First-principles data

| crystal | symmetry | case | method | remark | top zone-centre optical mode [cm-1] | experiment |
|---|---|---|---|---|---|---|
| Hf₂ZrCN₂ | P3m1 | - | HSE | without LO-TO splitting | 614 | - |
| NaInZrSe₃ | P2₁/m | - | PET-OMat-S (machine-learned potential) | without LO-TO splitting | 220 | - |
| InGaBAlSb4 | Pm | - | GGA-PBEsol | without LO-TO splitting | 488 | - |
| Mg2SeTe | R3m | -3.6% biaxial strain in the (0001) plane | r²SCAN | without LO-TO splitting | 321 | - |
| RhPdZnAl | P4mm | - | DFT-LDA | without LO-TO splitting | 339 | - |
| AgAlSiSe4 | I-4 | - | GGA-PBEsol | without LO-TO splitting | 419 | - |
| Zr2InN | P63/mmc | +2% biaxial strain in the (11-20) plane | GGA-PBEsol | without LO-TO splitting | 530 | - |
| Ti₄VIr₃ | I4/mmm | - | PET-OMat-S (machine-learned potential) | without LO-TO splitting | 331 | - |
| Li₃CrMo₂O₆ | C2/m | - | r²SCAN | not the ground state; doubtful; without LO-TO splitting | 644 | - |
| barium metasilicate | Pm-3m | cell parameters taken from SrSiO₃ | B3PW91 | without LO-TO splitting | 622 | - |
| CdHgZn₂Se₄ | P-42m | cell parameters taken from CdHgZn₂S₄ | GGA-PBEsol | without LO-TO splitting | 270 | - |
| MgCd₇SSe₇ | P3m1 | - | PET-OMAD-S+D3(BJ) (machine-learned potential) | without LO-TO splitting | 307 | - |
| Rh₅Mg | Cmmm | - | PET-OMAD-S (machine-learned potential) | without LO-TO splitting | 322 | - |
| Ca₂PF | Pmmn | - | r²SCAN | without LO-TO splitting | 347 | - |
| rock-salt sodium bromide | Fm-3m | +3.38% shear deformation between [110] and [001] | r²SCAN | without LO-TO splitting | 141 | NaBr (Fm-3m): highest zone-centre phonon 135 cm⁻¹ (film, far-infrared transmission) |
| Nb₂Mo₃ | R-3m | at 2 GPa | GGA-PBEsol | without LO-TO splitting | 252 | - |